compound  space group  case  functional  volume [A^3/atom]  expt.
SrPd2As2  P4/nmm  -  SevenNet-l3i5 (machine-learned potential)  20.5  -
NiAs-type MnSe  P63/mmc  -1% uniaxial strain along [1-100]  PET-OMat-S (machine-learned potential)  19.0  unstrained MnSe (P63mc): volume 24.70 Å³/atom (diffraction)
titanium orthosilicate (TiSiO4)  R-3m  at 4 GPa  GGA-PBE  19.9  -
Be4Se3S  P-43m  -1% biaxial strain in the (111) plane  PET-OMat-S (machine-learned potential)  16.3  -
In2NP  P-6m2  -  rev-vdW-DF2  24.8  -
HgZnTe2  P-4m2  -  PET-OMAD-S (machine-learned potential)  31.2  -
indium sulphide (In2S3)  I41/amd  -  MACE-MPA-0+D3(BJ) (machine-learned potential)  23.6  volume 23.49 Å³/atom (293 K, diffraction)
Sn2CGe  P-4m2  -  PBE+D3(BJ)+SOC  22.0  -
Sc2TiSiO7  Cm  uniaxial [100] strain of +1%  GGA-PBEsol  12.3  -
GaAlAsBi  Pmm2  -  PET-OMAD-S (machine-learned potential)  27.0  -
antimonselite (antimony(III) selenide)  -  -  rev-vdW-DF2  27.4  volume 27.09 Å³/atom (diffraction)
stannite Cu2ZnGeSe4  I-42m  +1% biaxial strain in the (001) plane  GGA-PBEsol  21.6  unstrained Cu2ZnGeSe4 (I-42m): volume 21.73 Å³/atom (diffraction)
tetragonal WO3  P4/ncc  +1.2% biaxial strain in the (001) plane  GGA-PBEsol  13.8  unstrained WO3 (P4/ncc): volume 13.74 Å³/atom (diffraction)
CsRbSnI6  F-43m  -  GGA-PBEsol  42.4  -
CuAu3  Pm-3m  -  GGA-PBE  16.7  volume 15.76 Å³/atom (diffraction)
Tl2BrI  P4/mmm  -  GGA-PBE  42.1  -